{"formula": "iridium ditelluride (IrTe₂)", "sg": "No. 58", "xc": "PBEsol", "volume [Å³ per atom]": 23.9, "experimental value": "IrTe2 (C2): volume 23.77 Å³/atom (100 K, diffraction)"}
{"formula": "Pd", "sg": "Fm-3m", "xc": "PBEsol", "density of states within about 0.2 eV of the Fermi level [states/eV per atom]": 2.121, "mean Fermi velocity [10⁵ m/s]": 2.954, "shear modulus (Hill average) [GPa]": 53.47, "Young's modulus (Hill average) [GPa]": 147.5, "elastic constant C11 [GPa]": 244.5, "elastic constant C12 [GPa]": 182.9, "experimental value": "shear modulus 44 GPa (fcc), Young's modulus 117 GPa (fcc), C11 227.1 GPa (single crystal, 300 K), C12 171 GPa (fcc, single crystal)"}
{"formula": "Ti₃CN", "sg": "No. 148", "xc": "PET-OMat-S (machine-learned potential)", "bulk modulus [GPa]": 193}
{"formula": "GeSi₅N₈", "sg": "No. 6", "case": "(001) plane strained biaxially by +0.75%", "xc": "GFN1-xTB (tight binding)", "mean electron mass [electron masses]": 0.92}
{"formula": "Mo₃ReS₅Se₃", "sg": "No. 6", "case": "(001) plane strained biaxially by +0.75%", "xc": "PBE+D3(BJ)", "density of states within about 0.4 eV of the Fermi level [states/eV per atom]": 0.271, "energy relative to the unstrained cell [meV/atom]": 1.225, "mean in-plane stress, positive in tension [GPa]": 1.691}
{"formula": "TiTaSi2", "sg": "R-3m", "case": "+2% biaxial strain in the (0001) plane, other dimensions held", "xc": "PBE", "mean distance to the nearest neighbour [Å]": 2.586, "shortest distance from Ta to its first shell of neighbours [Å]": 2.607, "longest distance from Ta to its first shell of neighbours [Å]": 2.607}
{"formula": "MgCdSe₂", "sg": "No. 160", "case": "(10-10) plane strained biaxially by +0.5%", "xc": "PBE", "energy relative to the unstrained cell [meV/atom]": 0.294, "mean in-plane stress, positive in tension [GPa]": 0.332}
{"formula": "CdCrO₂", "sg": "No. 11", "xc": "PBE", "net moment [μB per atom]": 0.91}
{"formula": "KBi₄O₆I", "sg": "No. 191", "xc": "PBEsol", "energy of formation [eV per atom]": -1.14}
{"formula": "Sr₂SnPbO₆", "sg": "No. 225", "xc": "LAK", "mean electron mass [electron masses]": 0.13}
{"formula": "GeSiO₄", "sg": "No. 65", "xc": "LDA", "energy of formation [eV per atom]": -2.51}
{"formula": "hafnium germanate (HfGeO₄)", "sg": "No. 88", "case": "[100]–[001] shear strain: +6.75%", "xc": "PBEsol", "remark": "doubtful", "hole mass (harmonic mean over directions) [m_e]": 1.201}